DFT results

WC gives zinc-blende ZnSe (-2% [001] uniaxial strain) a volume per atom of 22.2 Å^3/atom. Experimentally, unstrained ZnSe (F-43m) has a volume of 22.55 Å³/atom (diffraction).